DFT results

[r2SCAN] BaInTaO5 in C2/c: Ba 5p orbital occupancy per atom = 5.9, band center ε_5p − E_VBM of occupied Ba states = -10.25 eV, In 5s orbital occupancy per atom = 0.5, band center ε_5s − E_VBM of occupied In states = -4.92 eV, In 5p orbital occupancy per atom = 0.8, band center ε_5p − E_VBM of occupied In states = -2.93 eV
[r2SCAN] LaIrPdSn2 in P4/nmm: L* value = 72, a* = 3, CIELAB yellow-blue coordinate b* = 5, C* = 6
[r2SCAN] TaWZn4 in F-43m: unscreened plasma frequency = 3.55 eV, root-mean-square Fermi velocity = 4.52 ×10⁵ m/s, electrical resistivity times electron MFP = 19.0 ×10⁻¹⁶ Ω m²
[r2SCAN+rVV10] Ba2GeSbSe5 in Cmc21: distance between the nearest germanium and selenium atoms = 2.40 Å, distance between the nearest antimony and selenium atoms = 2.60 Å, distance between the nearest barium and selenium atoms = 3.25 Å
[r2SCAN shifted to the HSE06 gap with spin–orbit coupling] CaBiO2Br in P2_1/m: principal refractive index at 589 nm (axis close to the bc-plane normal) = 2.01, refractive index along the b axis at 589 nm = 2.11, n(589 nm) at 6° from c = 2.14
[r2SCAN+rVV10 shifted to the HSE06 gap] CoTa2S6 in C2/m: refractive index at 589 nm in a direction 17° from the b axis = 2.75, RI at 589 nm (vibration direction 11° from a) = 3.21, n(589 nm) at 40° from c = 3.69
[r2SCAN+rVV10] C20H26N4NiO8 in P-1: volume per atom = 8.8 Å³ per atom
[r2SCAN] CuAuZn2 in Pmmn: Bader partial charge averaged over Cu sites = 0.06 e, Bader partial charge averaged over Au sites = -0.86 e, Bader partial charge averaged over Zn sites = 0.40 e
[r2SCAN] Y6Mg3Zn in P2_1/m: unscreened plasma frequency = 1.45 eV, root-mean-square Fermi velocity = 1.59 ×10⁵ m/s, electrical resistivity times electron MFP = 40.2 ×10⁻¹⁶ Ω m², lowest plasma frequency ωp = 1.23 eV, highest plasma frequency ωp in any direction = 1.74 eV, best-axis ρλ = 28.9 ×10⁻¹⁶ Ω m²
[r2SCAN] Ba2Ag3ZnAl4 in P-4m2: E_f = -0.21 eV per atom
[r2SCAN+rVV10] Na2ZnGeBr6 in R3: mh (∥ ab) = 6.6 mₑ, effective hole mass along the crystallographic c axis = 3.7 mₑ
[HSE06] As4S4 in C2/c: computed Eg (direct) = 2.53 eV, computed band gap with SOC = 2.37 eV [observed: As4S4 (P21/c): band gap = 2.4 eV (single crystal, photoconductivity threshold)]